First-principles data

crystal & space group & case & theory & remark & result & lab value \\
\hline
VMoNbS$_{6}$ (vanadium molybdenum niobium sulfide) & Cm & - & HSE06+D3(BJ) & - & ΔE$_{f}$ -1.15 eV atom⁻¹ & - \\
LiMnBr$_{4}$ (lithium manganese bromide) & I$\bar{4}$ & - & AM05 & doubtful & hole effective mass m$_{h}$* harmonically averaged over directions 2.649 m₀ & - \\
CdZnSSe & P$\bar{4}$m2 & - & r2SCAN & - & calculated smallest valence-to-conduction band gap at the same k-point 1.523 eV & Cd0.5Zn0.5S0.5Se0.5 (wurtzite, P63mc): band gap = 2.43 eV (film, 300 K, optical transmission) \\
CuPF$_{6}$ & Fm$\bar{3}$m & - & vdW-DF3-opt1 & - & lowest zone-center optical phonon frequency (negative if imaginary) -71.28 cm-1 & - \\
SrZrPt$_{2}$Zn$_{2}$ intermetallic & P$\bar{3}$m1 & - & HSE06 & - & DOS within ~0.2 eV of E$_{F}$ 0.632 states/eV per atom & - \\
Y4Au3Li & P4/mmm & +1.2% biaxial strain in the (001) plane & LDA & - & DOS within ~0.2 eV of E$_{F}$ 0.737 states/eV per atom; strain-induced change in total energy 2.487 meV per atom; mean biaxial stress (tension positive) 1.490 GPa & - \\
Nb$_{3}$VAu$_{4}$ intermetallic & I4/mmm & - & HSE06 & doubtful: the cells may be in different spin or electronic states, so their differences needn't come from the stated change & NbAu–VAu mixing energy (P4/mmm endmembers as reference) -71.74 meV per atom & - \\
MgZn$_{3}$Se$_{3}$Te & P3m1 & - & r2SCAN & - & average volume per atom 25.1 Å³ per atom & - \\